Computed values

Task: estimate the BLYP result for AlB2-type NbB<sub>2</sub> (P6/mmm, no. 191).
Answer: average DOS within approximately ±0.4 eV of the Fermi level 0.337 states/eV per atom

Task: estimate the LAK result for Sc<sub>9</sub>Al<sub>9</sub>S<sub>2</sub>N<sub>16</sub> (P31m, no. 157) (large pair separation).
Answer: total magnetization of the cell 2 μB and largest atomic spin magnetic moment 0.220 μB

Task: estimate the HSE06@PBE result for a (110) surface slab of Y<sub>2</sub>Si<sub>2</sub>O<sub>7</sub> (thickness ~11 Å, Se replacing the outermost O atoms).
Answer: calculated E<sub>g</sub> (direct) 5.266 eV

Task: estimate the DFT-PBE result for Li8Se3S (Pm-3m).
Answer: average electronic part of the relative permittivity 4.237, polarization-averaged long-wavelength refractive index 2.058 and signed birefringence (n<sub>ε</sub> − n<sub>ω</sub>) 0.000

Task: estimate the LAK result for Zn<sub>Pt</sub> in PtPdSi<sub>2</sub> (Pmn2<sub>1</sub>, no. 31) (with 12.5% zinc).
Answer: average DOS within approximately ±0.4 eV of the Fermi level 0.255 states/eV per atom

Q: What does DFT-PBE give for the (010) facet of Ta<sub>2</sub>O<sub>5</sub> (Cmmm, no. 65) (thickness t = 19.5 Å)?
A: The calculated band gap is 1.04 eV.
Measurements on bulk Ta2O5 (phase not stated) find a band gap of 3.9 eV.

Task: estimate the PBEsol+D3(BJ) result for the (110) surface of rock-salt MgS (Fm-3m) (9.2 Å film).
Answer: CBM depth below vacuum 3.33 eV

Task: estimate the MACE-MPA-0+D3(BJ) (machine-learned potential) result for the (100) surface of Sr4Bi2O (I4/mmm) (7.6 Å film).
Answer: surface energy per unit area 0.82 J/m^2

Task: estimate the DFT-PBE result for chalcopyrite CuGaSe<sub>2</sub>.
Answer: atomic volume 22.6 Å³/atom
In the lab, it shows a volume of 21.76 Å³/atom (293 K, diffraction).

Task: estimate the DFT-PBE result for neutral v<sub>C</sub> in Sc<sub>2</sub>CSe (R3m, no. 160) (supercell of 28 atoms).
Answer: avg. 1NN radial relaxation around the defect (+ outward, − inward) 0.207 Å and largest displacement magnitude among host-lattice atoms 0.281 Å

Q: What does DFT-PBE give for a neutral H interstitial in VPt3 (Pm-3m) (32-atom cell)?
A: The average DOS within approximately ±0.4 eV of the Fermi level is 1.022 states/eV per atom, the spin polarization P close to the Fermi level is 67.72 % and the total magnetization of the cell is 10.66 μB.

Q: What does DFT (LDA) give for the (010) surface of ZrTiO4 (Pc) (14.8 Å film)?
A: The surface energy per unit area is 1.39 J/m^2.

Task: estimate the DFT-PBEsol result for the (110) facet of KNaLi<sub>2</sub>Te<sub>2</sub> (Pmma, no. 51) (thickness t = 9.3 Å).
Answer: VBM depth below vacuum 4.28 eV

Q: What does DFT-PBEsol give for a neutral N interstitial in beta-Ge3N4 (P63/m) (42-atom cell, N-rich)?
A: The E<sub>f</sub> is 4.45 eV.

Task: estimate the DFT (LDA) result for a 2D slab of AlF<sub>3</sub>.
Answer: VBM depth below vacuum 10.96 eV

Q: What does rSCAN give for BaReO<sub>3</sub> (P6<sub>3</sub>/mmc, no. 194)?
A: The calculated band gap is 0.00 eV.